Calculations on orthorhombic Mg3H4O [Cmcm, no. 63] with r²SCAN+rVV10 yield a κph,a (300 K, r2SCAN BTE) of 15.86 W m-1 K-1, a b-axis lattice thermal conductivity at 300 K from the Boltzmann transport equation with r2SCAN of 10.28 W m-1 K-1, a phonon thermal conductivity along the c axis at 300 K from r2SCAN Boltzmann transport calculations of 21.41 W m-1 K-1, a phonon MFP at 50% of cumulative κL at 300 K from the Boltzmann transport equation with r2SCAN of 65.6 nm, an isotropic average of the lattice thermal conductivity tensor at 300 K without isotopic disorder (phonon Boltzmann equation, r2SCAN meta-GGA) of 16.41 W m-1 K-1 and a four-phonon scattering fraction for heat-carrying modes at 300 K from the Boltzmann transport equation with r2SCAN of 7.0 %.
With r2SCAN meta-GGA, we obtain for zircon-type YbVO4 (remark: without scattering by spins) a κph,a (300 K, r2SCAN BTE) of 5.01 W m-1 K-1, a b-axis lattice thermal conductivity at 300 K from the Boltzmann transport equation with r2SCAN of 5.01 W m-1 K-1, a phonon thermal conductivity along the c axis at 300 K from r2SCAN Boltzmann transport calculations of 6.45 W m-1 K-1, an isotropic average of the lattice thermal conductivity tensor at 300 K without isotopic disorder (phonon Boltzmann equation, r2SCAN meta-GGA) of 5.50 W m-1 K-1 and a lattice contribution to the thermal conductivity at 300 K, maximized over direction (Boltzmann equation, r2SCAN functional) of 6.45 W m-1 K-1.
With r²SCAN+rVV10, we obtain for monoclinic Cs2InGaTe4 [Cc, no. 9] a κph,a (300 K, r2SCAN BTE) of 0.30 W m-1 K-1, a b-axis lattice thermal conductivity at 300 K from the Boltzmann transport equation with r2SCAN of 0.31 W m-1 K-1, a phonon thermal conductivity along the c axis at 300 K from r2SCAN Boltzmann transport calculations of 0.18 W m-1 K-1, a phonon MFP at 50% of cumulative κL at 300 K from the Boltzmann transport equation with r2SCAN of 12.8 nm, an isotropic average of the lattice thermal conductivity tensor at 300 K without isotopic disorder (phonon Boltzmann equation, r2SCAN meta-GGA) of 0.26 W m-1 K-1 and a four-phonon scattering fraction for heat-carrying modes at 300 K from the Boltzmann transport equation with r2SCAN of 23.9 %.
Calculations on tetragonal Cs4Mg3Br4Cl6 [I4/mmm, no. 139] with r2SCAN meta-GGA yield a κph,a (300 K, r2SCAN BTE) of 1.45 W m-1 K-1, a b-axis lattice thermal conductivity at 300 K from the Boltzmann transport equation with r2SCAN of 1.45 W m-1 K-1, a phonon thermal conductivity along the c axis at 300 K from r2SCAN Boltzmann transport calculations of 0.51 W m-1 K-1, a phonon MFP at 50% of cumulative κL at 300 K from the Boltzmann transport equation with r2SCAN of 5.8 nm, an isotropic average of the lattice thermal conductivity tensor at 300 K without isotopic disorder (phonon Boltzmann equation, r2SCAN meta-GGA) of 1.14 W m-1 K-1 and a four-phonon scattering fraction for heat-carrying modes at 300 K from the Boltzmann transport equation with r2SCAN of 13.6 %.
With r2SCAN meta-GGA, we obtain for hexagonal BeS [P63mc, no. 186] a κph,a (300 K, r2SCAN BTE) of 116.90 W m-1 K-1, a b-axis lattice thermal conductivity at 300 K from the Boltzmann transport equation with r2SCAN of 116.90 W m-1 K-1, a phonon thermal conductivity along the c axis at 300 K from r2SCAN Boltzmann transport calculations of 93.69 W m-1 K-1, a phonon MFP at 50% of cumulative κL at 300 K from the Boltzmann transport equation with r2SCAN of 155.0 nm, an isotropic average of the lattice thermal conductivity tensor at 300 K without isotopic disorder (phonon Boltzmann equation, r2SCAN meta-GGA) of 116.75 W m-1 K-1 and a four-phonon scattering fraction for heat-carrying modes at 300 K from the Boltzmann transport equation with r2SCAN of 4.2 %.
Calculations on orthorhombic-I ZrO2 [Pbca, no. 61] with r2SCAN meta-GGA yield a κph,a (300 K, r2SCAN BTE) of 11.77 W m-1 K-1, a b-axis lattice thermal conductivity at 300 K from the Boltzmann transport equation with r2SCAN of 9.40 W m-1 K-1, a phonon thermal conductivity along the c axis at 300 K from r2SCAN Boltzmann transport calculations of 11.46 W m-1 K-1, a phonon MFP at 50% of cumulative κL at 300 K from the Boltzmann transport equation with r2SCAN of 46.5 nm, an isotropic average of the lattice thermal conductivity tensor at 300 K without isotopic disorder (phonon Boltzmann equation, r2SCAN meta-GGA) of 11.02 W m-1 K-1 and a four-phonon scattering fraction for heat-carrying modes at 300 K from the Boltzmann transport equation with r2SCAN of 2.3 %. In the lab, ZrO2 (phase not stated) shows a thermal conductivity of 0.0209 W/(cm K) and a thermal conductivity of 2 W/(m K) (typical value).
Calculations on rhombohedral SnGeTe2 [R3m, no. 160] with r²SCAN+rVV10 yield a κph,a (300 K, r2SCAN BTE) of 4.99 W m-1 K-1, a b-axis lattice thermal conductivity at 300 K from the Boltzmann transport equation with r2SCAN of 4.99 W m-1 K-1, a phonon thermal conductivity along the c axis at 300 K from r2SCAN Boltzmann transport calculations of 0.99 W m-1 K-1, a phonon MFP at 50% of cumulative κL at 300 K from the Boltzmann transport equation with r2SCAN of 50.1 nm, an isotropic average of the lattice thermal conductivity tensor at 300 K without isotopic disorder (phonon Boltzmann equation, r2SCAN meta-GGA) of 3.72 W m-1 K-1 and a four-phonon scattering fraction for heat-carrying modes at 300 K from the Boltzmann transport equation with r2SCAN of 7.6 %.
With r²SCAN+rVV10, we obtain for monoclinic Mg2HgTe3 [Cc, no. 9] a κph,a (300 K, r2SCAN BTE) of 1.24 W m-1 K-1, a b-axis lattice thermal conductivity at 300 K from the Boltzmann transport equation with r2SCAN of 1.01 W m-1 K-1, a phonon thermal conductivity along the c axis at 300 K from r2SCAN Boltzmann transport calculations of 1.22 W m-1 K-1, a phonon MFP at 50% of cumulative κL at 300 K from the Boltzmann transport equation with r2SCAN of 76.3 nm, an isotropic average of the lattice thermal conductivity tensor at 300 K without isotopic disorder (phonon Boltzmann equation, r2SCAN meta-GGA) of 1.18 W m-1 K-1 and a four-phonon scattering fraction for heat-carrying modes at 300 K from the Boltzmann transport equation with r2SCAN of 25.5 %.
Calculations on monoclinic Zn2Pt2SnO8 [Pm, no. 6] with r2SCAN meta-GGA yield a κph,a (300 K, r2SCAN BTE) of 12.09 W m-1 K-1, a b-axis lattice thermal conductivity at 300 K from the Boltzmann transport equation with r2SCAN of 28.37 W m-1 K-1, a phonon thermal conductivity along the c axis at 300 K from r2SCAN Boltzmann transport calculations of 7.91 W m-1 K-1, a phonon MFP at 50% of cumulative κL at 300 K from the Boltzmann transport equation with r2SCAN of 92.2 nm, an isotropic average of the lattice thermal conductivity tensor at 300 K without isotopic disorder (phonon Boltzmann equation, r2SCAN meta-GGA) of 16.48 W m-1 K-1 and a four-phonon scattering fraction for heat-carrying modes at 300 K from the Boltzmann transport equation with r2SCAN of 7.5 %.
Calculations on cubic Ba6ZrO8 [Fm-3m, no. 225] with r2SCAN meta-GGA yield a κph,a (300 K, r2SCAN BTE) of 1.80 W m-1 K-1, a b-axis lattice thermal conductivity at 300 K from the Boltzmann transport equation with r2SCAN of 1.80 W m-1 K-1, a phonon thermal conductivity along the c axis at 300 K from r2SCAN Boltzmann transport calculations of 1.80 W m-1 K-1, a phonon MFP at 50% of cumulative κL at 300 K from the Boltzmann transport equation with r2SCAN of 9.1 nm, an isotropic average of the lattice thermal conductivity tensor at 300 K without isotopic disorder (phonon Boltzmann equation, r2SCAN meta-GGA) of 1.81 W m-1 K-1 and a four-phonon scattering fraction for heat-carrying modes at 300 K from the Boltzmann transport equation with r2SCAN of 12.6 %.
Calculations on NaInSb2 [P21] with r²SCAN+rVV10 yield a κph,a (300 K, r2SCAN BTE) of 0.69 W m-1 K-1, a b-axis lattice thermal conductivity at 300 K from the Boltzmann transport equation with r2SCAN of 0.59 W m-1 K-1, a phonon thermal conductivity along the c axis at 300 K from r2SCAN Boltzmann transport calculations of 0.29 W m-1 K-1, a phonon MFP at 50% of cumulative κL at 300 K from the Boltzmann transport equation with r2SCAN of 13.9 nm, an isotropic average of the lattice thermal conductivity tensor at 300 K without isotopic disorder (phonon Boltzmann equation, r2SCAN meta-GGA) of 0.52 W m-1 K-1 and a four-phonon scattering fraction for heat-carrying modes at 300 K from the Boltzmann transport equation with r2SCAN of 21.3 %.
Calculations on triclinic Bi4Ta2O11 [P-1, no. 2] with r2SCAN meta-GGA yield a κph,a (300 K, r2SCAN BTE) of 1.47 W m-1 K-1, a b-axis lattice thermal conductivity at 300 K from the Boltzmann transport equation with r2SCAN of 1.92 W m-1 K-1, a phonon thermal conductivity along the c axis at 300 K from r2SCAN Boltzmann transport calculations of 1.30 W m-1 K-1, a phonon MFP at 50% of cumulative κL at 300 K from the Boltzmann transport equation with r2SCAN of 11.8 nm, an isotropic average of the lattice thermal conductivity tensor at 300 K without isotopic disorder (phonon Boltzmann equation, r2SCAN meta-GGA) of 1.56 W m-1 K-1 and a four-phonon scattering fraction for heat-carrying modes at 300 K from the Boltzmann transport equation with r2SCAN of 14.5 %.
Calculations on orthorhombic Mg2ZnSe2S [Cmc21, no. 36] with r2SCAN meta-GGA yield a κph,a (300 K, r2SCAN BTE) of 9.84 W m-1 K-1, a b-axis lattice thermal conductivity at 300 K from the Boltzmann transport equation with r2SCAN of 10.83 W m-1 K-1, a phonon thermal conductivity along the c axis at 300 K from r2SCAN Boltzmann transport calculations of 11.17 W m-1 K-1, a phonon MFP at 50% of cumulative κL at 300 K from the Boltzmann transport equation with r2SCAN of 143.5 nm, an isotropic average of the lattice thermal conductivity tensor at 300 K without isotopic disorder (phonon Boltzmann equation, r2SCAN meta-GGA) of 11.03 W m-1 K-1 and a four-phonon scattering fraction for heat-carrying modes at 300 K from the Boltzmann transport equation with r2SCAN of 10.8 %.
Calculations on CuAu-I ordered InGaAs2 with r²SCAN+rVV10 yield a κph,a (300 K, r2SCAN BTE) of 21.80 W m-1 K-1, a b-axis lattice thermal conductivity at 300 K from the Boltzmann transport equation with r2SCAN of 21.80 W m-1 K-1, a phonon thermal conductivity along the c axis at 300 K from r2SCAN Boltzmann transport calculations of 19.13 W m-1 K-1, a phonon MFP at 50% of cumulative κL at 300 K from the Boltzmann transport equation with r2SCAN of 228.9 nm, an isotropic average of the lattice thermal conductivity tensor at 300 K without isotopic disorder (phonon Boltzmann equation, r2SCAN meta-GGA) of 21.02 W m-1 K-1 and a four-phonon scattering fraction for heat-carrying modes at 300 K from the Boltzmann transport equation with r2SCAN of 12.0 %. Experiment gives In0.5Ga0.5As (alloy, F-43m) a thermal conductivity of 0.05 W/(cm K) (polycrystal, lattice part, minimum of the alloy series).
With r2SCAN meta-GGA, we obtain for orthorhombic La2HfO5 [Pnma, no. 62] a κph,a (300 K, r2SCAN BTE) of 3.77 W m-1 K-1, a b-axis lattice thermal conductivity at 300 K from the Boltzmann transport equation with r2SCAN of 8.69 W m-1 K-1, a phonon thermal conductivity along the c axis at 300 K from r2SCAN Boltzmann transport calculations of 3.74 W m-1 K-1, a phonon MFP at 50% of cumulative κL at 300 K from the Boltzmann transport equation with r2SCAN of 56.0 nm, an isotropic average of the lattice thermal conductivity tensor at 300 K without isotopic disorder (phonon Boltzmann equation, r2SCAN meta-GGA) of 5.41 W m-1 K-1 and a four-phonon scattering fraction for heat-carrying modes at 300 K from the Boltzmann transport equation with r2SCAN of 4.3 %.
With r2SCAN meta-GGA, we obtain for tetragonal GaAl3As4 [P-4m2, no. 115] a κph,a (300 K, r2SCAN BTE) of 51.77 W m-1 K-1, a b-axis lattice thermal conductivity at 300 K from the Boltzmann transport equation with r2SCAN of 51.77 W m-1 K-1, a phonon thermal conductivity along the c axis at 300 K from r2SCAN Boltzmann transport calculations of 39.10 W m-1 K-1, a phonon MFP at 50% of cumulative κL at 300 K from the Boltzmann transport equation with r2SCAN of 262.5 nm, an isotropic average of the lattice thermal conductivity tensor at 300 K without isotopic disorder (phonon Boltzmann equation, r2SCAN meta-GGA) of 48.09 W m-1 K-1 and a four-phonon scattering fraction for heat-carrying modes at 300 K from the Boltzmann transport equation with r2SCAN of 10.4 %.
Calculations on orthorhombic MgCdSb4 [C2221, no. 20] with r²SCAN+rVV10 yield a κph,a (300 K, r2SCAN BTE) of 1.03 W m-1 K-1, a b-axis lattice thermal conductivity at 300 K from the Boltzmann transport equation with r2SCAN of 1.16 W m-1 K-1, a phonon thermal conductivity along the c axis at 300 K from r2SCAN Boltzmann transport calculations of 1.25 W m-1 K-1, a phonon MFP at 50% of cumulative κL at 300 K from the Boltzmann transport equation with r2SCAN of 57.9 nm, an isotropic average of the lattice thermal conductivity tensor at 300 K without isotopic disorder (phonon Boltzmann equation, r2SCAN meta-GGA) of 1.15 W m-1 K-1 and a four-phonon scattering fraction for heat-carrying modes at 300 K from the Boltzmann transport equation with r2SCAN of 14.2 %.
Calculations on hexagonal LaNiAsO6 [P-6c2, no. 188] with r2SCAN meta-GGA yield a κph,a (300 K, r2SCAN BTE) of 15.92 W m-1 K-1, a b-axis lattice thermal conductivity at 300 K from the Boltzmann transport equation with r2SCAN of 15.92 W m-1 K-1, a phonon thermal conductivity along the c axis at 300 K from r2SCAN Boltzmann transport calculations of 12.77 W m-1 K-1, a phonon MFP at 50% of cumulative κL at 300 K from the Boltzmann transport equation with r2SCAN of 41.3 nm, an isotropic average of the lattice thermal conductivity tensor at 300 K without isotopic disorder (phonon Boltzmann equation, r2SCAN meta-GGA) of 14.97 W m-1 K-1 and a four-phonon scattering fraction for heat-carrying modes at 300 K from the Boltzmann transport equation with r2SCAN of 3.1 %.
Calculations on trigonal LiGaGe2Si5As2 [P3m1, no. 156] with r²SCAN+rVV10 (remark: without scattering by electrons) yield a κph,a (300 K, r2SCAN BTE) of 20.81 W m-1 K-1, a b-axis lattice thermal conductivity at 300 K from the Boltzmann transport equation with r2SCAN of 20.81 W m-1 K-1, a phonon thermal conductivity along the c axis at 300 K from r2SCAN Boltzmann transport calculations of 2.18 W m-1 K-1, an isotropic average of the lattice thermal conductivity tensor at 300 K without isotopic disorder (phonon Boltzmann equation, r2SCAN meta-GGA) of 15.41 W m-1 K-1 and a lattice contribution to the thermal conductivity at 300 K, maximized over direction (Boltzmann equation, r2SCAN functional) of 20.81 W m-1 K-1.
With r2SCAN meta-GGA, we obtain for tetragonal TiGe7O16 [P-4, no. 81] a κph,a (300 K, r2SCAN BTE) of 7.28 W m-1 K-1, a b-axis lattice thermal conductivity at 300 K from the Boltzmann transport equation with r2SCAN of 7.28 W m-1 K-1, a phonon thermal conductivity along the c axis at 300 K from r2SCAN Boltzmann transport calculations of 3.39 W m-1 K-1, a phonon MFP at 50% of cumulative κL at 300 K from the Boltzmann transport equation with r2SCAN of 16.0 nm, an isotropic average of the lattice thermal conductivity tensor at 300 K without isotopic disorder (phonon Boltzmann equation, r2SCAN meta-GGA) of 6.06 W m-1 K-1 and a four-phonon scattering fraction for heat-carrying modes at 300 K from the Boltzmann transport equation with r2SCAN of 44.0 %.
With r2SCAN meta-GGA, we obtain for rutile GeO2 [P42/mnm, no. 136] a κph,a (300 K, r2SCAN BTE) of 39.01 W m-1 K-1, a b-axis lattice thermal conductivity at 300 K from the Boltzmann transport equation with r2SCAN of 39.01 W m-1 K-1, a phonon thermal conductivity along the c axis at 300 K from r2SCAN Boltzmann transport calculations of 62.27 W m-1 K-1, a phonon MFP at 50% of cumulative κL at 300 K from the Boltzmann transport equation with r2SCAN of 61.9 nm, an isotropic average of the lattice thermal conductivity tensor at 300 K without isotopic disorder (phonon Boltzmann equation, r2SCAN meta-GGA) of 49.35 W m-1 K-1 and a four-phonon scattering fraction for heat-carrying modes at 300 K from the Boltzmann transport equation with r2SCAN of 2.4 %. Experimentally, GeO2 (P42/mnm) has a thermal conductivity of 52.9 W/(m K) (film, 1100 nm, along c, 300 K, time-domain thermoreflectance).
Calculations on inverse spinel Mg2SnO4 [Imma, no. 74] with r2SCAN meta-GGA yield a κph,a (300 K, r2SCAN BTE) of 21.59 W m-1 K-1, a b-axis lattice thermal conductivity at 300 K from the Boltzmann transport equation with r2SCAN of 29.15 W m-1 K-1, a phonon thermal conductivity along the c axis at 300 K from r2SCAN Boltzmann transport calculations of 20.75 W m-1 K-1, a phonon MFP at 50% of cumulative κL at 300 K from the Boltzmann transport equation with r2SCAN of 136.5 nm, an isotropic average of the lattice thermal conductivity tensor at 300 K without isotopic disorder (phonon Boltzmann equation, r2SCAN meta-GGA) of 24.77 W m-1 K-1 and a four-phonon scattering fraction for heat-carrying modes at 300 K from the Boltzmann transport equation with r2SCAN of 2.7 %.
Calculations on monoclinic K2Zn3SnP4 [Cm, no. 8] with r2SCAN meta-GGA yield a κph,a (300 K, r2SCAN BTE) of 1.28 W m-1 K-1, a b-axis lattice thermal conductivity at 300 K from the Boltzmann transport equation with r2SCAN of 3.10 W m-1 K-1, a phonon thermal conductivity along the c axis at 300 K from r2SCAN Boltzmann transport calculations of 2.72 W m-1 K-1, a phonon MFP at 50% of cumulative κL at 300 K from the Boltzmann transport equation with r2SCAN of 17.4 nm, an isotropic average of the lattice thermal conductivity tensor at 300 K without isotopic disorder (phonon Boltzmann equation, r2SCAN meta-GGA) of 2.31 W m-1 K-1 and a four-phonon scattering fraction for heat-carrying modes at 300 K from the Boltzmann transport equation with r2SCAN of 22.0 %.
Calculations on orthorhombic Ba9Cd4Sb8Te [Imm2, no. 44] with r²SCAN+rVV10 yield a κph,a (300 K, r2SCAN BTE) of 1.23 W m-1 K-1, a b-axis lattice thermal conductivity at 300 K from the Boltzmann transport equation with r2SCAN of 0.62 W m-1 K-1, a phonon thermal conductivity along the c axis at 300 K from r2SCAN Boltzmann transport calculations of 0.81 W m-1 K-1, a phonon MFP at 50% of cumulative κL at 300 K from the Boltzmann transport equation with r2SCAN of 16.9 nm, an isotropic average of the lattice thermal conductivity tensor at 300 K without isotopic disorder (phonon Boltzmann equation, r2SCAN meta-GGA) of 0.89 W m-1 K-1 and a four-phonon scattering fraction for heat-carrying modes at 300 K from the Boltzmann transport equation with r2SCAN of 7.8 %.